Computed values

- ZrTi2WC4 [C2/m]: PET-OMat-S (machine-learned potential) bulk modulus K 260 GPa
- Rb₂MgFeH₆ [P3̄m1], (112̄0) face, d_slab = 11.9 Å: HSE12s calculated band gap E_g 2.87 eV
- Sc₅AlN₆ [Cmmm], (010) face, d_slab = 6.6 Å: DFT-PBEsol γ_surf 1.22 J m⁻²
- Ta₂TiO₆ [P4₂/mnm]: DFT-r2SCAN magnetic moment per atom 0.22 μ_B/atom
- Ga₂SeTe₂ [Cc]: DFT-HSE06 calculated band gap E_g 2.03 eV; vs measured: Ga2SeTe2 (defect zincblende, vacancies without long-range order, F-43m): band gap 1.27 eV (optical transmission and reflectance)
- NbWMoS₆ [P3m1], substitutional arsenic on the sulfur site (AsS) (site 1 of 6), sublattice concentration 1/24: r2SCAN+SOC density of states N(E) averaged over approximately E_F ± 0.4 eV 0.263 states/eV per atom
- La₂Zr₃Zn₂ [R3m], (112̄0) face, d_slab = 12.7 Å: r2SCAN+SOC WF 3.38 eV
- AgIn3P2Te2 [P-4m2], S substituting for P, 1 in 8: SevenNet-0+D3(BJ) (machine-learned potential) substitutional energy -0.80 eV